Calculated properties

We ran DFT (PBE) on Sc3GaO6 (R3, No. 146) and found that its calculated direct gap E_g,dir is 4.383 eV.
We ran GW (G0W0@PBE) on InGaAlAs3 (Cm) and found that its calculated direct gap E_g,dir is 1.303 eV.
We ran r2SCAN meta-GGA on Mg2ZnO3 (P-6m2) (+1% biaxial strain in the (0001) plane, other dimensions held) and found that its calculated direct gap E_g,dir is 2.936 eV.
When KH2PO3S (Cm, No. 8) is calculated with r2SCAN meta-GGA, the calculated direct gap E_g,dir is 5.413 eV.
When GeBi2Te4 (R3m, No. 160) (on the lattice of GeIn2Te4) is calculated with DFT-LDA (remark: doubtful: the gap is so narrow that the bands may be crossed or inverted), the calculated direct gap E_g,dir is 0.084 eV. Experiment gives unstrained GeBi2Te4 (R-3m) a band gap of 0.2 eV.
We ran GLLB-SC on orthorhombic ZnSiN2 (Pna21) and found that its calculated direct gap E_g,dir is 5.431 eV.
We ran B3LYP on Au4NF (P-43m, No. 215) (at 10 GPa) and found that its calculated direct gap E_g,dir is 1.267 eV.
When HfSiO4 (Cmmm) is calculated with HSEsol, the calculated direct gap E_g,dir is 3.461 eV.
When In2O3 (C2/m, No. 12) is calculated with DFT-LDA, the calculated direct gap E_g,dir is 0.669 eV. When In2O3 (cubic, Ia-3) is measured, the band gap is 2.8 eV (direct).
When Sn2CO6 (C222, No. 21) is calculated with r2SCAN0, the calculated direct gap E_g,dir is 4.473 eV.
When ordered Cd0.5Zn0.5SiO3 (R3, No. 146) (+4.5% biaxial strain in the (0001) plane, other dimensions held) is calculated with r2SCAN meta-GGA, the calculated direct gap E_g,dir is 3.291 eV.
We ran HSE06@PBE on CdGeI4 (Pm, No. 6) (-0.75% uniaxial strain along [010]) and found that its calculated direct gap E_g,dir is 2.947 eV.